First-principles data

Q: What does SevenNet-0+D3(BJ) (machine-learned potential) give for HfSe12Zr3 (Cm) (+1.5% [010] uniaxial strain)?
A: The total energy per atom referenced to zero strain is 0.930 meV per atom and the σ (uniaxial, tension positive) is 0.893 GPa.

Task: estimate the HSE06+D3 result for MoS2 (P-6m2) ((0001) in-plane biaxial strain of +3%, no out-of-plane cell relaxation).
Answer: theoretical VBM–CBM gap 1.07 eV

Task: estimate the MACE-MPA-0 (machine-learned potential) result for LiSbSr (P6_3/mmc).
Answer: volume 27.8 Å³ per atom
As measured, LiSbSr (Pnma) has a volume of 27.29 Å³/atom (diffraction).

Task: estimate the GGA-PBEsol result for CoFe5MnNi (Immm) ((001) in-plane biaxial strain of +1.5%) (remark: doubtful).
Answer: total energy per atom referenced to zero strain 3.408 meV per atom

Task: estimate the HSEsol result for Co5Ni (Cmmm) (+0.8% [100] uniaxial strain).
Answer: volume 10.9 Å³ per atom

Q: What does HISS give for Cu2TiN2 (P-3m1)?
A: The incompressibility is 179 GPa.

Task: estimate the HSE06 result for trirutile F6Li2Ti ((100) in-plane biaxial strain of +1.6%).
Answer: theoretical lowest direct band-gap energy E_dir 6.689 eV

Q: What does r2SCAN+D3(BJ) give for Mo3Se5Te3Ti (Cm) ((100) in-plane biaxial strain of +2.25%)?
A: The first-shell Mo bond distance (max.) is 2.782 Å and the strain perpendicular to the (100) plane is -1.511 %.

Task: estimate the PET-OMAD-S (machine-learned potential) result for PbCd2SeTe2 (P3m1) (remark: without LO-TO splitting).
Answer: highest-frequency Γ mode without LO–TO splitting 179 1/cm

Task: estimate the PET-OMat-S (machine-learned potential) result for CdPb4S2Se3 (R3m).
Answer: minimum optical phonon frequency ω_min at the Γ point (imaginary modes negative) 30.13 1/cm

Q: What does r²SCAN give for Ti3Mo2Al (P4/mmm)?
A: The a-axis length is 3.230 Å, the length of lattice vector c is 9.201 Å, the ρ_calc is 6.270 g/cm³, the ⟨dNN⟩ is 2.707 Å, the shortest Al nearest-neighbour distance is 2.813 Å and the first-shell Al bond distance (max.) is 3.230 Å.

Q: What does PBEsol+DMFT give for Rh2Ga2Sn (P-3m1)?
A: The theoretical VBM–CBM gap is 0.00 eV.

Task: estimate the r²SCAN result for Ca2Pd2Zn (Immm).
Answer: heat of formation -0.70 eV/atom

Q: What does vdW-DF3-opt1 give for Al3CuRh2 (P4/mmm)?
A: The electronic density of states near the Fermi level (within about 0.2 eV) is 0.241 states/eV per atom.

Task: estimate the LDA result for Al2Ir3Mn (P-3m1) (↑↑ spin arrangement).
Answer: volume 13.2 Å³ per atom

Q: What does r2SCAN+rVV10 give for F2PdS2 (P-1)?
A: The theoretical lowest direct band-gap energy E_dir is 0.716 eV.

Q: What does HSE06 give for AuK3Na2O2Te (P-4m2) ((001) in-plane biaxial strain of +2%)?
A: The theoretical VBM–CBM gap is 2.64 eV.

Task: estimate the r²SCAN result for CuMg2O6Rh (R3) (+1% [11-20] uniaxial strain).
Answer: a-axis length 5.056 Å, length of lattice vector c 13.40 Å, ρ_calc 5.189 g/cm³, ⟨dNN⟩ 1.950 Å, shortest Rh nearest-neighbour distance 1.927 Å and first-shell Rh bond distance (max.) 2.014 Å

Task: estimate the HSE06 result for Ir5MoRuW (Pmm2) (remark: doubtful: it includes the strain energy of another functional's geometry).
Answer: heat of formation -0.34 eV/atom

Task: estimate the SG4 result for Be2HgTe3 (Imm2).
Answer: heat of formation -0.22 eV/atom

Task: estimate the r²SCAN result for Al4Fe2Mn (R-3m).
Answer: magnetic moment per atom 0.87 μB/atom

Q: What does HSE06 give for CdCu2Se4Sn (Pmm2) (remark: doubtful: it includes the strain energy of another functional's geometry)?
A: The heat of formation is -0.45 eV/atom.

Task: estimate the GGA-PBEsol result for GeNSr2Zn (P2_1/m).
Answer: ΘD (elastic) 278.6 K

Task: estimate the GGA-PBEsol result for NpSi2 (C2/c).
Answer: electronic density of states near the Fermi level (within about 0.4 eV) 1.822 states/eV per atom and highest spin moment of any atom 3.306 μB

Task: estimate the GGA-PBEsol result for Ge3SeSn2Te4 (Imm2) ((001) in-plane biaxial strain of +1%).
Answer: volume 27.6 Å³ per atom

Q: What does PET-MAD-S 1.6 (machine-learned potential) give for C3Si2Zr5 (R-3m)?
A: The shear modulus (VRH average) is 81.77 GPa, the E_VRH is 209.0 GPa, the elastic stiffness coefficient c11 is 249.9 GPa, the elastic stiffness coefficient c12 is 112.5 GPa, the elastic stiffness coefficient c13 is 117.7 GPa and the elastic stiffness coefficient c33 is 217.7 GPa.

Q: What does SCAN give for Pd8Rh (I4/mmm)?
A: The electronic density of states near the Fermi level (within about 0.2 eV) is 2.077 states/eV per atom.

Q: What does r²SCAN give for BaF2 (P4/nmm) (-1.5% uniaxial strain along [110], other dimensions held)?
A: The theoretical lowest direct band-gap energy E_dir is 7.044 eV.
When unstrained BaF2 (Fm-3m) is measured, the smallest direct gap is 11.0 eV (far-UV reflectance).

Q: What does revM11 give for AgScSe4Zn2 (Pm)?
A: The theoretical VBM–CBM gap is 6.42 eV.

Task: estimate the OFR2 result for AgAsSn (C2).
Answer: volume 24.3 Å³ per atom

Task: estimate the r²SCAN result for O4RuTa (P2/c).
Answer: ρ_calc 8.593 g/cm³, ⟨dNN⟩ 1.959 Å, a-axis length 4.634 Å, unit-cell edge length b 5.727 Å, angle between the a and c axes of the conventional cell 91.23 deg and average distance from the Ru site to its 6 nearest neighbors 2.051 Å

Task: estimate the mBEEF result for AgCo3Cu2 (P3m1) (remark: doubtful: it includes the strain energy of another functional's geometry).
Answer: heat of formation 0.18 eV/atom